Calculated properties

| crystal | space group | case | functional | remark | result | observed |
|---|---|---|---|---|---|---|
| orthorhombic CuNiO2 | No. 47 | - | N12 | - | net spin moment 0.00 μB per atom | - |
| trigonal Sc6Sn2N | No. 164 | - | GGA-PBEsol | - | elastic stiffness c33 159.1 GPa; elastic stiffness c44 51.25 GPa; Poisson's ratio (Voigt–Reuss–Hill average) 0.235; polycrystalline longitudinal elastic wave velocity v_l 5.642 km/s; v_t (polycrystal) 3.321 km/s; Debye temperature from elastic constants 407.5 K | - |
| MnFe2Al3 | P4/mmm | - | HSE | doubtful: it relaxed to a cell whose proportions differ from the given one's by over 8% | volume per atom 13.9 A^3/atom | - |
| BaCrNiAs2 | I-4m2 | +3.6% biaxial strain in the (100) plane, other dimensions held | GGA-PBEsol | - | lowest optical-branch frequency at the BZ center (negative for an imaginary mode) 70.71 1/cm | - |
| tetragonal SrCu2Te2 | No. 139 | +2.4% axial strain along [100] at fixed cross-section | GGA-PBEsol | without LO-TO splitting | highest optical phonon frequency at Γ 140 1/cm | - |
| monoclinic InAsS | No. 11 | - | PET-OMat-S (machine-learned potential) | - | bulk modulus K 23 GPa | - |
| tetragonal Na2SrAsF | No. 123 | - | GGA-PBEsol | - | m_e* 0.12 m_0 | - |
| Nb2TiSnS8 | P-1 | - | HSE06+D3(BJ) | - | computed energy gap 0.00 eV | - |
| orthorhombic Pb2GeSi7 | No. 44 | - | PET-OMAD-S (machine-learned potential) | - | volume per atom 23.6 A^3/atom | - |
| rhombohedral Zr2VAl3 | No. 166 | +2.4% axial strain along [0001] at fixed cross-section | GGA-PBEsol | without LO-TO splitting | highest optical phonon frequency at Γ 460 1/cm | - |
| tetragonal SrAc2S2H4 | No. 139 | - | SOGGA | - | lowest optical-branch frequency at the BZ center (negative for an imaginary mode) 58.18 1/cm; average electronic part of the relative permittivity 6.093; zero-frequency electronic refractive index (directional average) 2.468 | - |
| monoclinic SnSi5 | No. 12 | - | GGA-PBEsol | - | G_VRH 51.12 GPa; VRH Young's modulus 126.8 GPa; Poisson's ratio (Voigt–Reuss–Hill average) 0.240; hardness (Vickers, empirical estimate) 7.719 GPa; polycrystalline longitudinal elastic wave velocity v_l 6.791 km/s | - |
| orthorhombic Au3NbSe2Te2 | No. 35 | in the unit cell of Ag3NbSe2Te2 | r²SCAN | - | lowest optical-branch frequency at the BZ center (negative for an imaginary mode) 31.00 1/cm; average electronic part of the relative permittivity 8.213; zero-frequency electronic refractive index (directional average) 2.866 | - |
| tetragonal NbS2 (niobium disulfide) | No. 136 | under 2.5 GPa | r²SCAN | without LO-TO splitting | highest optical phonon frequency at Γ 449 1/cm | NbS2 (3-layer polytype, R3m) at ambient pressure: highest zone-centre phonon = 450 cm⁻¹ (Raman spectroscopy) |
| monoclinic C2H6Zn | No. 14 | under 2 GPa | rVV10 | - | volume per atom 8.4 A^3/atom | - |
| cubic Ba3InO | No. 221 | - | SevenNet-l3i5 (machine-learned potential) | - | ΔE_f -1.26 eV atom⁻¹ | - |
| trigonal InGaSe2 | No. 156 | under 1.5 GPa | HSE06+D3 | - | computed energy gap 1.27 eV | - |
| tetragonal YCuOS | No. 129 | - | r²SCAN | - | volume per atom 15.1 A^3/atom | - |
| tetragonal Rb2MgSiTe4 | No. 121 | - | HSE | - | computed energy gap 2.29 eV | - |
| orthorhombic BaSrMgAs2 | No. 36 | - | GGA-PBEsol | doubtful | average electronic part of the relative permittivity 9.293; zero-frequency electronic refractive index (directional average) 3.049 | - |
| La3YO6 | Cm | - | GGA-PBEsol | - | average electronic part of the relative permittivity 4.813; zero-frequency electronic refractive index (directional average) 2.194 | - |
| fluorite-type CoSi2 | Fm-3m | +2% biaxial strain in the (001) plane | HSE | - | volume per atom 12.6 A^3/atom | unstrained CoSi2 (Fm-3m): volume = 12.87 Å³/atom (diffraction) |
| rhombohedral In4BNP4 | No. 160 | - | GGA-PBEsol | - | ΔE_f 0.10 eV atom⁻¹ | - |
| tetragonal Mg5S4Te | No. 119 | ε_biax = -1% in the (001) plane | r²SCAN | - | volume per atom 24.5 A^3/atom | - |